| compound | space group | case | theory | remark | result | measured |
|---|---|---|---|---|---|---|
| TaSeS | P3m1 | - | LDA | - | electronic density of states near the Fermi level (within about 0.4 eV) 0.474 states/eV per atom | - |
| 2H-NbS2 | - | neutral interstitial N atom (N_i), supercell of 24 atoms | rev-vdW-DF2 | doubtful | electronic density of states near the Fermi level (within about 0.4 eV) 0.477 states/eV per atom | - |
| β-WB | - | neutral interstitial C atom (C_i), supercell of 28 atoms | r2SCAN | - | electronic density of states near the Fermi level (within about 0.4 eV) 0.348 states/eV per atom | - |
| ordered In0.75Ga0.25Sb | P3m1 | - | PBEsol | - | electronic density of states near the Fermi level (within about 0.4 eV) 0.054 states/eV per atom | - |
| TiTaNbC3 | I4mm | - | PBEsol | - | electronic density of states near the Fermi level (within about 0.4 eV) 0.322 states/eV per atom | - |
| Ca2CuAl7 | P4mm | neutral Ca vacancy (next to 12 Al and 4 Cu), 40-atom cell | PBE+D4 | - | electronic density of states near the Fermi level (within about 0.4 eV) 0.299 states/eV per atom | - |
| PtNi2Cu2Al5 | P3m1 | neutral Ni interstitial (Ni_i), supercell of 30 atoms | LDA | - | electronic density of states near the Fermi level (within about 0.4 eV) 0.328 states/eV per atom | - |
| Ta2Se | P4/nmm | Ti incorporated on the Ta sublattice (TiTa) (8-fold site), site fraction 1/16 | PBE+D3(BJ) | - | electronic density of states near the Fermi level (within about 0.4 eV) 0.500 states/eV per atom | - |
| SnSi5GeC5 | Pm | - | r2SCAN | - | electronic density of states near the Fermi level (within about 0.4 eV) 0.070 states/eV per atom; mixing enthalpy with respect to Pm SnSi5Ge6 and Pm SnSi5C6 258.3 meV per atom | - |
| ordered Ba0.5Sr0.5TaO3 | P4/mmm | neutral vacancy on the Ta sublattice (VTa), supercell of 30 atoms | r2SCAN | - | electronic density of states near the Fermi level (within about 0.4 eV) 0.105 states/eV per atom | - |
| TiTaC | Imma | - | r2SCAN | - | electronic density of states near the Fermi level (within about 0.4 eV) 0.568 states/eV per atom | - |
| bcc Li | - | - | PBEsol | - | electronic density of states near the Fermi level (within about 0.4 eV) 0.486 states/eV per atom | - |
| NbWTe4 | Cm | I incorporated on the Te sublattice (ITe) (site 2 of 4), site fraction 1/24 | PBE+D3(BJ) | doubtful: the average over energy may be far from the value at the Fermi level itself, and can even change the other way | electronic density of states near the Fermi level (within about 0.4 eV) 0.442 states/eV per atom | - |
| MnB2 | P6/mmm | - | PBEsol | - | electronic density of states near the Fermi level (within about 0.4 eV) 0.268 states/eV per atom; maximum local spin moment 2.179 μB | ordered moment = 2.6 μB (powder, for Mn, neutron diffraction) |
| YCu | Pm-3m | - | LDA | - | electronic density of states near the Fermi level (within about 0.4 eV) 0.738 states/eV per atom | - |
| KBa2Nb3O9 | P-3m1 | - | PBEsol | - | electronic density of states near the Fermi level (within about 0.4 eV) 0.204 states/eV per atom | - |